With GGA-PBEsol, we obtain for Cd₃Hg₂Zn₂S₇ [R3m, #160] a volume of 23.3 Å³ per atom.
Calculations on metacinnabar (mercury(II) sulfide) with vdW-DF-cx+U yield a volume of 25.9 Å³ per atom. In experiments on HgS (F-43m), the volume is 25.05 Å³/atom (diffraction).
With HSE, we obtain for Y₆P₃Te₂S [C2/m, #12] a volume of 24.4 Å³ per atom.
With PET-OMat-S (machine-learned potential), we obtain for Mg3HgSe4 [Pm-3m] a volume of 22.0 Å³ per atom.
With GGA-PBEsol, we obtain for Sr2As2O2TeSe2 [C2/m] a volume of 23.1 Å³ per atom.
Calculations on Sc₄Nb₄Sn₃Ge [I4mm, #107] with GGA-PBEsol yield a volume of 20.4 Å³ per atom.
With r²SCAN, we obtain for indium sesquioxide [C2/m, #12] (+3% uniaxial deformation along [100]) a volume of 12.4 Å³ per atom. Experimentally, unstrained In2O3 (R-3c) has a volume of 12.61 Å³/atom (diffraction).
With SevenNet-0 (machine-learned potential), we obtain for In₃NPAs [P3m1, #156] (pressure: 2 GPa) a volume of 22.9 Å³ per atom.
Calculations on Ni2AuCd [P4/mmm] (-0.5% uniaxial strain along [100]) with r²SCAN+SOC yield a volume of 14.2 Å³ per atom.
With GFN1-xTB (tight binding), we obtain for GeC [P-6m2] (-2% biaxial strain in the (0001) plane) a volume of 12.3 Å³ per atom.
Calculations on Pt₅Ag₃ [R3̄m, #166] with MS0 yield a volume of 15.3 Å³ per atom.
Calculations on TiAlSi [Cmcm] with HSE yield a volume of 14.8 Å³ per atom.
Calculations on scandium sesquiselenide [Pnma, #62] (biaxial ε∥ = +1.5%, (001) plane) with HSE yield a volume of 21.4 Å³ per atom.
Calculations on Ba2SrCa7Mg2 [I4mm] with r²SCAN yield a volume of 43.8 Å³ per atom.
With r²SCAN, we obtain for aluminum orthoniobate [I4̄m2, #119] (biaxial ε∥ = -1%, (001) plane) a volume of 11.3 Å³ per atom.
Calculations on RuNiRh [I4mm, #107] with TM yield a volume of 12.7 Å³ per atom.
Calculations on Nb5Ga [P2/m] (-1.5% uniaxial strain along [100]) with r²SCAN+D3(BJ) yield a volume of 17.1 Å³ per atom.
Calculations on Hf₃TaRh₂ [P4/mmm, #123] with rev-vdW-DF2 yield a volume of 17.9 Å³ per atom.
Calculations on ordered Ga₀.₇₅Al₀.₂₅P [R3m, #160] (-2.4% uniaxial deformation along [0001]) with PET-MAD-S 1.6 (machine-learned potential) yield a volume of 20.0 Å³ per atom.
Calculations on Ag5Al [P-62m] with PET-OMat-S (machine-learned potential) yield a volume of 17.4 Å³ per atom.
Calculations on Al5P4As [Imm2] with GGA-PBEsol yield a volume of 20.9 Å³ per atom.
Calculations on CsNa₂LaI₆ [R3, #146] with SCAN+rVV10 yield a volume of 43.8 Å³ per atom.
With MACE-MPA-0+D3(BJ) (machine-learned potential), we obtain for As₂SSe₂ [C2/m, #12] a volume of 23.8 Å³ per atom.
With SevenNet-0+D3(BJ) (machine-learned potential), we obtain for Mg₂SiS₄ [I4̄2m, #121] a volume of 22.4 Å³ per atom.
With SevenNet-0 (machine-learned potential), we obtain for CsSnO₆I [P312, #149] a volume of 19.3 Å³ per atom.
Calculations on NbRuIrCo [Pmmm, #47] (pressure: 6 GPa) with GGA-PBEsol yield a volume of 13.3 Å³ per atom.
With GGA-PBEsol, we obtain for Lu₂CN₂O₂ [P3̄m1, #164] a volume of 13.0 Å³ per atom.
Calculations on MoNiAl₂ [Fm3̄m, #225] (biaxial ε∥ = +3%, (001) plane) with MACE-MPA-0 (machine-learned potential) yield a volume of 13.6 Å³ per atom.
Calculations on Rh7Ga [Fm-3m] (+0.8% uniaxial strain along [001]) with r²SCAN yield a volume of 13.7 Å³ per atom.
With r²SCAN+D3(BJ), we obtain for 2H-stannic sulfide [P3̄m1, #164] (-2% uniaxial deformation along [11̄00]) a volume of 22.8 Å³ per atom.
Calculations on TiAuZn₂ [P4/mmm, #123] with r²SCAN+SOC yield a volume of 15.5 Å³ per atom.
With r²SCAN, we obtain for NiAuTe [P4/nmm, #129] a volume of 18.5 Å³ per atom.